Simulation summary

compound & symmetry & system & functional & result & observed \\
\hline
NiZnAl4 & Fddd & Si substituting for Al, 1 in 16 & GGA-PBEsol & DOS within ~0.4 eV of EF 0.289 states/eV per atom & - \\
triclinic Zn2Mg2SeTe3 & P1, #1 & - & HSE & theoretical width of the largest electronic gap close to EF 1.777 eV; theoretical highest occupied to lowest unoccupied eigenvalue gap 1.777 eV & - \\
Ni3PdAl4 & R3 & - & r²SCAN & crystal density 6.414 g/cm³; average nearest-neighbor distance ⟨dNN⟩ 2.420 Å; avg. distance from Pd to its 7 NNs 2.523 Å; avg. distance from Ni to its 7 NNs 2.488 Å & - \\
hexagonal tellurium trioxide (TeO3) & P6322, #182 & neutral hydrogen in an interstitial position (H_{i}), supercell size: 48 atoms & r²SCAN & theoretical width of the largest electronic gap close to EF 0.847 eV; theoretical highest occupied to lowest unoccupied eigenvalue gap 0.000 eV & undoped TeO3 (VF3-type rhombohedral (phase I, beta-TeO3), R-3c): band gap 3.25 eV (powder) \\